First-principles data

Fe5Co4Pt [P4/mmm] by LDA → total magnetic moment per atom 2.04 μB/atom
ZnGePAs [No. 160] by vdW-DF-cx → calculated E_gap 0.00 eV
SnS2, freestanding sheet by PBEsol → ionization energy 6.73 eV
AgInO2 [No. 123] by PBEsol+D3 → DOS within ~0.2 eV of E_F 0.219 states/eV per atom, ⟨v_F⟩ 8.554 10⁵ m/s
tetragonal HfO2, +1% uniaxial strain parallel to [001] by GLLB-SC → calculated E_gap 7.84 eV; vs experimental value: unstrained HfO2 (phase not stated): band gap 5.65 eV (300 K)
MnRhNiSn [F-43m] by PBE → DOS within ~0.2 eV of E_F 0.732 states/eV per atom, ⟨v_F⟩ 4.140 10⁵ m/s, spin polarization around the Fermi energy -32.97 %, highest spin moment of any atom 3.769 Bohr magnetons
PtPdGe2 [Pmn21], +1% uniaxial strain along [100] by PBE → DOS within ~0.2 eV of E_F 0.285 states/eV per atom, strain energy 0.579 meV atom⁻¹, longitudinal stress in uniaxial tension (+) or compression (−) 0.944 GPa
CsRbPb2Br6 [No. 123], at the lattice parameters of CsRbPb2Cl6 by PBEsol → calculated smallest valence-to-conduction band gap at the same k-point 0.683 eV
cubic SrTiO3 [Pm-3m], +2.4% biaxial strain in the (110) plane by PBEsol (remark: without LO-TO splitting) → highest Γ-point phonon frequency 524 1/cm; vs experimental value: unstrained SrTiO3 (cubic perovskite, Pm-3m): highest zone-centre phonon 546 cm⁻¹ (earlier experimental reports)
Li8HfO6 [No. 148], P = 2.5 GPa by LAK → orientationally averaged effective hole mass (harmonic average) 1.379 m0
Hf4TiN5 [No. 139], (001) in-plane biaxial strain of +0.5% by PBEsol → mean atomic volume 11.1 Å³/atom
AlSb [No. 129] by optB88-vdW (remark: doubtful) → DOS within ~0.2 eV of E_F 0.556 states/eV per atom, ⟨v_F⟩ 8.111 10⁵ m/s
HfZr3Se8 [No. 215] by AM05 → mean atomic volume 23.2 Å³/atom
Li4CuInSn2 [R-3m] by PBE+D3(BJ) → DOS within ~0.2 eV of E_F 0.311 states/eV per atom
MgCdSn2O6 [No. 146] by PBEsol → calculated E_gap 1.46 eV
Bi2Mn2O3Se2 [No. 139], +3% uniaxial strain parallel to [100] by HSE06 (remark: not the ground state) → total magnetic moment per atom 1.11 μB/atom
Li4Cu2GeSb [No. 115], (100) in-plane biaxial strain of +1.2% by PBE → DOS within ~0.2 eV of E_F 0.215 states/eV per atom, strain energy 1.612 meV atom⁻¹, mean in-plane normal stress in the tension-positive convention 1.558 GPa
AlWMo2 [No. 10], (100) in-plane biaxial strain of +1.6% by WC → DOS within ~0.2 eV of E_F 0.681 states/eV per atom, ⟨v_F⟩ 4.152 10⁵ m/s
InGaP2 [P3m1], +1.6% biaxial strain in the (0001) plane by GFN1-xTB (tight binding) → strain energy 5.280 meV atom⁻¹, mean in-plane normal stress in the tension-positive convention 2.156 GPa
GaAl3P2As2 [No. 25] by GW (G0W0 from PBE) → calculated smallest valence-to-conduction band gap at the same k-point 2.081 eV
BaAg2O2 [No. 141], (110) in-plane biaxial strain of +0.5% by PW91 → strain energy 0.312 meV atom⁻¹, mean in-plane normal stress in the tension-positive convention 0.509 GPa
Al4GeO8 [No. 12] by PBEsol → orientationally averaged effective hole mass (harmonic average) 4.629 m0
γ-P3N5 [Imm2], -3.6% biaxial strain in the (001) plane by PBE+D3(BJ) → electron band mass 1.26 m0
Na5NiF8 [C2/m] by r²SCAN → total magnetic moment per atom 0.21 μB/atom